At the r2SCAN+D3(BJ) level, monoclinic InSbTeSSe (space group Pm, #6) shows a density ρ of 5.127 g cm⁻³, an avg. NN distance rNN of 2.587 angstrom, an a of 6.467 angstrom, a b-axis length of 5.805 angstrom, a lattice parameter c of 8.276 angstrom and a lattice parameter β (conventional cell) of 97.82 °. At the PBEsol level, rhombohedral ordered HgS0.25Se0.75 (space group R-3m, #166) shows a density ρ of 10.05 g cm⁻³, an avg. NN distance rNN of 2.795 angstrom, an a of 3.968 angstrom, a lattice parameter c of 38.96 angstrom and a mean distance d_avg of the 6 nearest atoms from the Hg site of 2.808 angstrom. According to r²SCAN, HfZrAl2 (space group Amm2) has a density ρ of 6.996 g cm⁻³, an avg. NN distance rNN of 2.749 angstrom, an a of 4.258 angstrom, a b-axis length of 3.327 angstrom, a lattice parameter c of 10.85 angstrom and a mean distance d_avg of the 9 nearest atoms from the Al site of 2.853 angstrom. According to r²SCAN, T′-La2PdO4 has a density ρ of 7.157 g cm⁻³, an avg. NN distance rNN of 2.235 angstrom, an a of 4.065 angstrom, a lattice parameter c of 12.59 angstrom and a mean distance d_avg of the 4 nearest atoms from the Pd site of 2.033 angstrom. As measured, it has a density of 7.177 g/cm³ (powder, X-ray) and a = 4.055, c = 12.62 Å (diffraction). At the r²SCAN level, tetragonal PdAgZn (space group I4mm, #107) shows a density ρ of 10.21 g cm⁻³ and an avg. NN distance rNN of 2.630 angstrom. According to r²SCAN, orthorhombic BaZnAuGa2 (space group Imm2, #44) has a density ρ of 7.997 g cm⁻³, an avg. NN distance rNN of 2.802 angstrom, an a of 4.505 angstrom, a b-axis length of 4.541 angstrom, a lattice parameter c of 10.94 angstrom and a mean distance d_avg of the 4 nearest atoms from the Zn site of 2.656 angstrom. According to PBEsol, monoclinic ordered In3AsSe0.5S1.5 (space group C2, #5) has a density ρ of 6.282 g cm⁻³, an avg. NN distance rNN of 2.773 angstrom, an a of 6.886 angstrom, a b-axis length of 11.99 angstrom, a lattice parameter c of 6.874 angstrom and a lattice parameter β (conventional cell) of 109.2 °. According to r²SCAN, Mg4Mn4SnSi2Ge (space group I4mm) has a density ρ of 4.338 g cm⁻³, an avg. NN distance rNN of 2.622 angstrom, an a of 5.745 angstrom, a lattice parameter c of 13.09 angstrom, an average distance between Si and its 4 nearest neighbours of 2.503 angstrom and an average distance between Sn and its 4 nearest neighbours of 2.709 angstrom. At the r²SCAN level, trigonal Fe3MoAl2 (space group P3m1, #156) shows a density ρ of 6.668 g cm⁻³, an avg. NN distance rNN of 2.515 angstrom, an a of 4.160 angstrom, a lattice parameter c of 5.274 angstrom, an average distance between Fe and its 14 nearest neighbours of 2.757 angstrom and an average distance between Mo and its 14 nearest neighbours of 2.767 angstrom. According to r²SCAN, full-Heusler Co2FeAl (-2% isotropic strain within the (001) plane) has a density ρ of 7.495 g cm⁻³, an avg. NN distance rNN of 2.436 angstrom, a minimum distance from Al to its nearest neighbors of 2.436 angstrom, a longest center-to-vertex distance in the Al coordination polyhedron of 2.436 angstrom and a (001) out-of-plane strain of 2.197 %. According to r²SCAN, tetragonal BeZnTe2 (space group I-42d, #122) has a density ρ of 5.382 g cm⁻³, an avg. NN distance rNN of 2.505 angstrom, an a of 5.899 angstrom, a lattice parameter c of 11.69 angstrom and a mean distance d_avg of the 4 nearest atoms from the Be site of 2.461 angstrom. At the r²SCAN level, rock-salt HfC (space group Fm-3m) (+1.5% uniaxial strain along [110]) shows a density ρ of 12.54 g cm⁻³, an avg. NN distance rNN of 2.314 angstrom, a minimum distance from Hf to its nearest neighbors of 2.314 angstrom, a longest center-to-vertex distance in the Hf coordination polyhedron of 2.334 angstrom and a mean lateral strain ε_lat of -0.278 %. As measured, unstrained HfC (cubic, Fm-3m) has a density of 12.7 g/cm³. At the r²SCAN level, monoclinic Ba4PC (space group P2/m, #10) shows a density ρ of 3.552 g cm⁻³, an avg. NN distance rNN of 2.923 angstrom, an a of 7.793 angstrom, a b-axis length of 4.435 angstrom, a lattice parameter β (conventional cell) of 103.9 ° and a mean distance d_avg of the 6 nearest atoms from the C site of 2.902 angstrom. According to r²SCAN, trigonal Y2Se2Te (space group P-3m1, #164) has a density ρ of 5.302 g cm⁻³, an avg. NN distance rNN of 2.905 angstrom, an a of 4.608 angstrom, a lattice parameter c of 7.890 angstrom and a mean distance d_avg of the 4 nearest atoms from the Se site of 2.845 angstrom. According to r²SCAN, tetragonal ZrPdAg2 (space group I4/mmm, #139) has a density ρ of 9.803 g cm⁻³, an avg. NN distance rNN of 2.842 angstrom, an a of 4.019 angstrom, a lattice parameter c of 8.669 angstrom and a mean distance d_avg of the 12 nearest atoms from the Pd site of 2.918 angstrom. At the r²SCAN level, W2CoNi (space group Pmm2) shows a density ρ of 15.60 g cm⁻³, an avg. NN distance rNN of 2.582 angstrom, an a of 2.648 angstrom, a b-axis length of 4.253 angstrom, a lattice parameter c of 4.586 angstrom and a mean distance d_avg of the 12 nearest atoms from the Co site of 2.627 angstrom. At the r²SCAN level, monoclinic ordered Li3AuI0.5Br1.5 (space group C2, #5) shows a density ρ of 5.205 g cm⁻³, an avg. NN distance rNN of 2.695 angstrom, an a of 6.799 angstrom, a b-axis length of 11.81 angstrom, a lattice parameter c of 6.786 angstrom and a lattice parameter β (conventional cell) of 110.1 °. At the r²SCAN level, C11b Zr2Pd shows a density ρ of 7.990 g cm⁻³, an avg. NN distance rNN of 2.901 angstrom, an a of 3.338 angstrom, a lattice parameter c of 10.78 angstrom and a mean distance d_avg of the 14 nearest atoms from the Zr site of 3.175 angstrom. Experiment gives Zr2Pd (I4/mmm) a = 3.299, c = 10.88 Å (C11b). Experiment gives Zr2Pd (amorphous) a density of 7.97 g/cm³ (melt-spun metallic glass, nominal composition). According to r²SCAN, tetragonal ZrTiCl5F (space group I4mm, #107) (remark: not the ground state) has a density ρ of 2.513 g cm⁻³, an avg. NN distance rNN of 2.310 angstrom, an a of 7.028 angstrom, a lattice parameter c of 8.974 angstrom, an average distance between F and its 2 nearest neighbours of 2.059 angstrom and an average distance between Cl and its 2 nearest neighbours of 2.479 angstrom. At the r²SCAN level, half-Heusler NbFeBi shows a density ρ of 10.75 g cm⁻³, an avg. NN distance rNN of 2.618 angstrom, an a of 6.046 angstrom and a mean distance d_avg of the 4 nearest atoms from the Bi site of 2.618 angstrom. According to HSE06+D3, MgCdAt4 (space group I41/a) has a density ρ of 6.004 g cm⁻³, an avg. NN distance rNN of 2.841 angstrom, an a of 6.308 angstrom, a lattice parameter c of 27.15 angstrom, an average distance between Mg and its 4 nearest neighbours of 2.830 angstrom and an average distance between Cd and its 4 nearest neighbours of 2.898 angstrom. At the r²SCAN level, monoclinic Hg3STeSe (space group P21, #4) shows a density ρ of 7.713 g cm⁻³, an avg. NN distance rNN of 2.634 angstrom, an a of 7.603 angstrom, a b-axis length of 7.213 angstrom, a lattice parameter c of 7.604 angstrom and a lattice parameter β (conventional cell) of 119.8 °. At the r²SCAN level, monoclinic GaSb4As5 (space group Cm, #8) shows a density ρ of 4.404 g cm⁻³, an avg. NN distance rNN of 2.523 angstrom, an a of 15.30 angstrom, a b-axis length of 3.886 angstrom, a lattice parameter c of 13.68 angstrom and a lattice parameter β (conventional cell) of 120.3 °. At the r²SCAN level, CsRb7Te4 (space group Pm) shows a density ρ of 3.609 g cm⁻³, an avg. NN distance rNN of 3.653 angstrom, an a of 9.079 angstrom, a b-axis length of 5.615 angstrom, a lattice parameter c of 11.21 angstrom and a lattice parameter β (conventional cell) of 90.56 °.